DFT results

## tetragonal rutile stannic oxide, neutral V_{O} defect, 24-atom supercell, O-rich conditions
PBEsol results
formation energy E_f: 4.1 eV

## TaNbC (11-20) surface [No. 156], 7.8 Å thick film
PET-OMat-S (machine-learned potential) results
surface formation energy: 3.1 J m⁻²

## graphite (carbon) [No. 194], B_{C} defect (site 1 of 2), +3% biaxial strain in the (0001) plane, 1/48 doping
r2SCAN+rVV10 results
energy of substitution: 0.3 eV

## Ni2GeSi [No. 4]
PW91 results
remark: doubtful: it includes the strain energy of another functional's geometry
E_f: -0.2 eV atom⁻¹

## MgZn2SeTe2 (100) surface [No. 44], 8.5 Å thick film
PBE0@PBE results
computed E_gap: 3.6 eV

## Ba2SrPbO [No. 123]
PBE+D3(BJ) results
bulk modulus B_0: 39 GPa

## Li2CaSiO4 [I-42m], (100) surface, 12.6 Å film
r2SCAN results
surface formation energy: 1.2 J m⁻²

## Li3NbS4 [No. 215], Cu_{Li} defect, 1/12 substitution
HSE06 results
computed largest energy gap near the Fermi level: 3.357 eV
computed energy of the lowest unoccupied state relative to the highest occupied state: 3.357 eV

## CdCl2-type cobalt(II) chloride
rev-vdW-DF2 results
lattice constant a: 3.477 angstrom
c-axis length: 17.14 angstrom
density: 3.604 g/cm^3
mean distance to the closest neighbouring atom: 2.415 angstrom
mean spacing of neighbouring layers: 5.712 angstrom
observed: a = 3.54 Å (CdCl2 type), density = 3.36 g/cm³ (hexagonal, 298 K)

## PdPtTe2Se2 [No. 156], neutral V_{Te} defect (next to 3 Pd), 24-atom host supercell, chemical potentials taken from the elemental phases
PBEsol results
formation energy E_f: 1.4 eV

## α-tungsten diphosphide
RPBE results
computed E_gap: 0.0 eV
observed: WP2 (Cmc21): band gap = 0 eV (a metal, no gap)

## Ge2N2O [Cc], (010) surface, 5.4 Å film
PBEsol results
surface formation energy: 1.1 J m⁻²

## PbCdI4 [No. 166], neutral V_{I} defect (next to 3 Cd), 24-atom host supercell, chemical potentials taken from the elemental phases
PBE+D3(BJ) results
formation energy E_f: 3.1 eV

## HfSnSe4 [C2/m], sheet, 1 layer
HSE06@PBE results
ionization potential (IP): 6.2 eV

## Bi2V2O7Cl [No. 1], small pair separation
r2SCAN+rVV10 results
M_tot per cell: 2 μ_B
largest local spin magnetic moment μ_spin: 1.351 μ_B

## Cd3SSe2 [P3m1], neutral Se vacancy (site 4 of 4), 36-atom cell
HSE06@PBE results
computed energy of the lowest unoccupied state relative to the highest occupied state: 1.681 eV

## Ge4SeS3 [No. 160]
rev-vdW-DF2 results
elastic stiffness constant C33: 41.42 GPa
elastic stiffness constant C44: 36.81 GPa
largest normal-mode wavenumber at the simulation cell's Brillouin-zone center: 210.6 cm⁻¹
mixing energy relative to GeS and GeSe in the R3m structure: 7.223 meV per atom
Poisson's ratio (Hill): 0.244
longitudinal acoustic velocity (polycrystalline average): 4.172 km/s

## Cd2ZnTe3 (100) surface [No. 119], 9.1 Å thick film
PBE+D3(BJ) results
remark: doubtful: it includes the strain energy of another functional's geometry
surface formation energy: 0.4 J m⁻²

## chalcopyrite AgInSe2 [I-42d], (110) surface, 6.6 Å film
PBE results
electron affinity: 4.3 eV

## Sc3Ga2AlN6 [Cm]
r2SCAN results
computed largest energy gap near the Fermi level: 2.617 eV
computed energy of the lowest unoccupied state relative to the highest occupied state: 2.617 eV

## GeSiCSn [No. 186], In_{Ge} defect, 1/8 substitution
r2SCAN results
energy of substitution: 1.4 eV

## TaWMo3P5 [No. 156], C_{P} defect (site 4 of 5), 1/20 substitution
LDA results
electronic DOS in a window of about ±0.4 eV centered on the Fermi energy: 0.389 states/eV per atom

## ZrTiAs2Br2 [P2/m], sheet, 1 layer
LDA results
work function φ: 5.1 eV

## CSi5N8 [No. 82], neutral Si_{C} defect, 56 atoms per supercell
GFN1-xTB (tight binding) results
computed largest energy gap near the Fermi level: 3.127 eV
computed energy of the lowest unoccupied state relative to the highest occupied state: 3.127 eV